First-principles data

Calculations on a sheet of ScTe3 with PBEsol yield a work function of 5.0 eV.
With PBEsol, we obtain for HgZnS2 (P3m1) (+2.25% shear strain between [1-100] and [11-20]) a mean distance to the nearest neighbour of 2.393 Å, a shortest distance from S to its first shell of neighbours of 2.305 Å and a longest distance from S to its first shell of neighbours of 2.524 Å.
Calculations on ilmenite NaBiO3 (R-3) (at 4.5 GPa) with PBE yield a change in volume of -7.025 %.
Calculations on MgZnO2 (Pm) with r2SCAN yield an energy of formation of -2.3 eV per atom.
With PET-OMat-S (machine-learned potential), we obtain for CaTiMn4Si4 (C2/m) a lowest optical phonon at the zone centre (negative if imaginary) of 116.9 cm⁻¹.
With MACE-MPA-0 (machine-learned potential), we obtain for SnCu3Hf4O12 (Im-3) a bulk modulus of 194 GPa.
In the lab, WO3 (P21/c) at ambient pressure shows a density of 7.29 g/cm³ (298 K). In the lab, WO3 (P6/mmm) at ambient pressure shows a = 7.298, c = 3.899 Å (diffraction). Calculations on hexagonal WO3 (P6/mmm) (at 20 GPa) with PBEsol yield a lattice constant a of 7.127 Å, a lattice constant c of 3.703 Å, a density of 7.090 g/cm³, a mean distance to the nearest neighbour of 1.853 Å, a shortest distance from O to its first shell of neighbours of 1.852 Å and a longest distance from O to its first shell of neighbours of 1.855 Å.
With PBE, we obtain for ZrSiC2 (P63mc) a hole mass (harmonic mean over directions) of 0.230 m_e.
Calculations on beta-tridymite SiO2 (+2.4% uniaxial strain along [11-20]) with PET-OMAD-S (machine-learned potential) yield an energy relative to the unstrained cell of 4.334 meV/atom and a uniaxial stress, positive in tension of 3.404 GPa.
Calculations on GeSSe (Cc) (-2% uniaxial strain along [001]) with PET-OMAD-S (machine-learned potential) yield a volume of 25 Å³ per atom.
With PBEsol, we obtain for ZnCdO2 (P4/mmm) a volume of 12 Å³ per atom.
Calculations on a sheet of GeS with PBE yield a calculated band gap of 1.3 eV.